* glaserite-type Tl2MoO4 (space group P-3m1): r²SCAN magnetic moment 0.0 μ_B/atom
* MnTaOF5·4H2O (space group P21): r2SCAN+U+rVV10 (remark: the magnetic order is undecided) magnetic moment 0.2 μ_B/atom
* FeRh6B3 (space group Cm): r²SCAN magnetic moment 0.5 μ_B/atom; vs observed: FeRh6B3 (alloy, P63mc): saturation moment per atom 0.36 μB (magnetisation measurement)
* Nb₃Tc₂ (space group P4/mmm, #123): r2SCAN+rVV10 magnetic moment 0.0 μ_B/atom
* double perovskite Sr₂CaUO₆: r²SCAN magnetic moment 0.0 μ_B/atom
* 3R-CuGaO₂: r2SCAN+U magnetic moment 0.0 μ_B/atom
* Ti₅Si₄ (space group Pnma, #62): r²SCAN magnetic moment 0.0 μ_B/atom
* tetragonal CuCr₂O₄ (space group I4₁/amd, #141): r2SCAN+U+rVV10 (remark: the magnetic order is undecided) magnetic moment 0.7 μ_B/atom; vs observed: saturation moment per atom 0.071 μB (tetragonally distorted normal spinel)